Calculated properties

Experiment gives BiO2 (C2/c) an optical gap of 2.0 eV (at an unstated temperature). HSE06 predicts that bismuth dioxide (BiO2) (space group C2/c) has a calculated direct gap Eg^dir of 2.17 eV.
In the lab, La2O2(SO4) (C2/c) shows a band gap of 5.3 eV (monoclinic) and a density of 5.58 g/cm³ (X-ray density). PBE0 predicts that lanthanum oxysulfate (La2O2(SO4)) (space group C2/c) has a calculated direct gap Eg^dir of 7.77 eV, a crystal density of 5.45 g cm⁻³ and a formation energy ΔEcp relative to the most competing phases of -101 meV per atom.
PBE gives spinel Lu2MnS4 a calculated direct gap Eg^dir of 1.44 eV.
HSE06 predicts that Al3CaGeS5 (space group P-3m1) has a calculated direct gap Eg^dir of 1.05 eV.
HSE06 predicts that Br4Cl2Mg3 (space group Imma) has a calculated direct gap Eg^dir of 5.82 eV.
HSE06 gives double perovskite AgCs2F6In (space group Fm-3m) a calculated direct gap Eg^dir of 4.30 eV, a crystal density of 5.21 g cm⁻³ and a formation energy ΔEcp relative to the most competing phases of -35 meV per atom.
HSE06 predicts that Hf5S8Sn2Te4 (space group C2/m) has a calculated direct gap Eg^dir of 1.05 eV.
r²SCAN+rVV10 predicts that CaF12Ta2 (space group P2/m) has a calculated direct gap Eg^dir of 6.34 eV.
HSE06 gives LiLaS2 (space group P3m1) a calculated direct gap Eg^dir of 4.03 eV.
HSEsol predicts that half-Heusler AsLiMg has a calculated direct gap Eg^dir of 2.51 eV, a crystal density of 3.06 g cm⁻³ and a formation energy ΔEcp relative to the most competing phases of -89 meV per atom.
HSEsol predicts that AlCdInTe4 (space group I-4) has a calculated direct gap Eg^dir of 1.97 eV and a crystal density of 5.41 g cm⁻³.
Experimentally, MgCO3 (R-3c) has a density of 3.01 g/cm³ (magnesite, at STP). HSE06 gives magnesite (magnesium carbonate) a calculated direct gap Eg^dir of 7.77 eV and a crystal density of 3.00 g cm⁻³.
HSE06 predicts that LiLuO2 (space group P3m1) has a calculated direct gap Eg^dir of 5.88 eV.
HSE06 predicts that AlGa2InSb4 (space group I-4) has a calculated direct gap Eg^dir of 0.96 eV.
HSE06 gives GeO6PtSr2 (space group Fm-3m) a calculated direct gap Eg^dir of 0.98 eV.
HSE06 gives As2CaO6 (space group P-31m) a calculated direct gap Eg^dir of 6.09 eV.
HSE06 predicts that plumboselite (O5Pb3Se) has a calculated direct gap Eg^dir of 3.28 eV.
HSE06 gives CoHMnO4 (space group Pm) a calculated direct gap Eg^dir of 2.63 eV.
HSE06 gives BrCl2Li3 (space group P-3m1) a calculated direct gap Eg^dir of 6.38 eV, a crystal density of 2.64 g cm⁻³ and a formation energy ΔEcp relative to the most competing phases of 33 meV per atom.
HSE06 predicts that Cs2Pt3Se4 (space group Fmmm) has a calculated direct gap Eg^dir of 2.31 eV.
HSE06 predicts that HgBF4 (space group C2/m) has a calculated direct gap Eg^dir of 3.88 eV and a crystal density of 4.68 g cm⁻³.
HSE06 gives Li2N2Sn (space group P-3m1) a calculated direct gap Eg^dir of 3.44 eV.
In experiments on LiInSe2 (Pna21), the band gap is 2.86 eV (orthorhombic, direct). HSE06 predicts that lithium indium diselenide (LiInSe2) (space group Pna21) has a calculated direct gap Eg^dir of 2.62 eV.
r²SCANh predicts that BaHgO2 (space group P-31m) has a calculated direct gap Eg^dir of 3.31 eV, a crystal density of 7.18 g cm⁻³ and a formation energy ΔEcp relative to the most competing phases of 65 meV per atom.